DFT results

Within DFT-HSE06, CsKSiF6 (space group P312) is found to have a calculated VBM–CBM gap of 8.43 eV. Within DFT-HSE06, RbNaMgTe2 (space group I-4m2) is found to have a calculated VBM–CBM gap of 2.63 eV. Within DFT-HSE06, Ag2AuF (space group R3m) is found to have a calculated VBM–CBM gap of 0.00 eV. In the lab, Li4WO5 (P-1) shows a band gap of 4.12 eV (powder, UV-Vis diffuse reflectance). Within DFT-HSE06, Li4WO5 (space group P-1) is found to have a calculated VBM–CBM gap of 5.09 eV.